Computed values

When the Zn(Cu) defect in La2Cu2O5 in Pbam (1-in-8 replacement) is calculated with r²SCAN, the energy of substitution is -1.26 eV.

When the (110) surface of Sc3ZnN in Cmcm (6.3 Å film) is calculated with HSE, the WF is 2.85 eV.

We ran r2SCAN+D3(BJ) on AgAuAsPO4 in Pm and found that its heat of formation is -0.96 eV/atom.

When the Va(Zn)^× defect (site 4 of 5) in CdZn5SSe5 in Cm (36-atom simulation cell) is calculated with SG4, the calculated widest band gap in the vicinity of the Fermi level is 1.274 eV and the calculated occupied-unoccupied gap is 0.000 eV.

We ran r2SCAN+rVV10 on the Ta7Cr6 (10-11) surface in R-3m (4.2 Å thick) and found that its DOS near E_F (about ±0.2 eV) is 1.222 states/eV per atom.

We ran LDA on TiCoPdGa in I-4m2 (remark: doubtful: the average over energy may be far from the value at the Fermi level itself, and can even change the other way) and found that its DOS near E_F (about ±0.4 eV) is 0.634 states/eV per atom.

We ran BLYP on the Li(V) defect in nickel orthovanadate in Cmce (1-in-4 replacement) (remark: doubtful: it includes the strain energy of another functional's geometry) and found that its energy of substitution is 5.83 eV.

When the Au2Sn (101) surface in I4/mmm (17.0 Å thick) is calculated with SOGGA, the E_surf is 0.92 J m⁻².

We ran r²SCAN on the Nb4CoAs (101) surface in P4/mcc (3.9 Å thick) and found that its WF is 4.11 eV.

We ran GGA-PBEsol on Zr6AlAs2 in P-62m and found that its volume is 19.8 Å³/atom.

We ran r2SCAN+rVV10 on the Va(K)^× defect (site 1 of 2) in K3CoN6O12 in Fm-3 (44-atom supercell, referenced to the pure elements) and found that its defect formation energy is 5.71 eV.

We ran r²SCAN on the LaRhGa3 (100) surface in I4mm (8.6 Å thick) and found that its WF is 3.94 eV.

When the S(Br) defect (2-fold site) in cesium tribromide in R-3m (1-in-24 replacement) is calculated with HSE, the total spin magnetic moment of the cell is 1 μB and the largest local spin magnetic moment μ_spin is 0.479 μB.

We ran EAM (force field) on NiPt3Ag2Cu2Al8 in Fmm2 and found that its v_t (polycrystal) is 2.249 km/s and its Debye temperature derived from elastic moduli is 304.0 K.

When Ga substituting for Zn in ilmenite-type ZnSiO3 in R-3 (1 in 8) is calculated with DD-r2SCANH, the calculated widest band gap in the vicinity of the Fermi level is 4.131 eV, the calculated occupied-unoccupied gap is 2.329 eV, the total spin magnetic moment of the cell is 1 μB and the largest local spin magnetic moment μ_spin is 0.256 μB.

We ran r²SCAN on the (101) surface of BaLa2O2 in I4/mmm (8.1 Å film) and found that its mean distance to the closest neighbouring atom is 2.640 Å, its height difference between the highest and lowest nuclei in the film is 6.366 Å and its smallest interatomic separation is 2.275 Å.

When Ir substituting for In in InSb in P3m1 (1 in 18) is calculated with GGA-PBEsol (remark: doubtful), the energy of substitution is 1.51 eV.

When the As(O) defect (next to 4 La) in pyrochlore lanthanum stannate (1-in-28 replacement) is calculated with PBE0, the calculated occupied-unoccupied gap is 0.000 eV, the total spin magnetic moment of the cell is 1 μB and the largest local spin magnetic moment μ_spin is 0.471 μB.

When the Va(Zr)^× defect (site 1 of 3) in HfZr3Sb2P2 in P3m1 (32-atom simulation cell) is calculated with r²SCAN, the DOS near E_F (about ±0.4 eV) is 0.428 states/eV per atom.

We ran GGA-PBEsol on Ga substituting for Zn in ZnInAsSe in R3m (1 in 7) and found that its energy of substitution is 0.91 eV.

We ran PET-MAD-S 1.6 (machine-learned potential) on Ag3CdHg2P3S12 in C2 and found that its bulk modulus is 32 GPa.

We ran HSE on the Ag4In (10-11) surface in R-3m (7.7 Å thick) and found that its DOS near E_F (about ±0.2 eV) is 0.299 states/eV per atom.

We ran r2SCAN+D3(BJ) on the Va(Pt)^× defect in NbRh2Pt in P4/mmm (32-atom supercell, referenced to the pure elements) and found that its defect formation energy is 3.16 eV.

When Ge substituting for Si in Ba2MgSi2O7 in P-421m (1 in 8) is calculated with HSE, the calculated widest band gap in the vicinity of the Fermi level is 6.110 eV and the calculated occupied-unoccupied gap is 6.110 eV. As measured, Ba2MgSi2O7 (phase not stated) has a band gap of 7.44 eV (approximate, host of Eu-doped phosphor, photoluminescence excitation).

We ran r²SCAN on Pd substituting for V in VCo3 in Pm-3m (1 in 8) and found that its energy of substitution is 2.87 eV.

We ran PET-OMat-S (machine-learned potential) on Ni3Al2AgCu9 in Cm and found that its heat of formation is -0.03 eV/atom.

We ran GGA-PBEsol on Zr4Pd2Bi3Sb3 in Fmm2 and found that its volume is 22.7 Å³/atom.

When magnesium peroxide in Pa-3 is calculated with DD-PBE0, the calculated energy band gap is 8.38 eV. In the lab, MgO2 (Pa-3) shows an optical gap of 4.41 eV (nanostructure, UV-Vis absorption).

When the Pd3Au (100) surface in I4/mmm (5.9 Å thick) is calculated with HSE, the WF is 5.24 eV.

We ran vdW-DF-cx on the HfVO4 (100) surface in C2/m (6.0 Å thick) and found that its net magnetization is 0.17 μB per atom.

When the Si(As) defect (site 1 of 2) in B5N3As2 in Cm (1-in-6 replacement) is calculated with r²SCAN, the energy of substitution is -0.59 eV.

When S substituting for P (site 1 of 2) in SrP in P-62m (1 in 18) is calculated with HSE, the energy of substitution is -0.32 eV.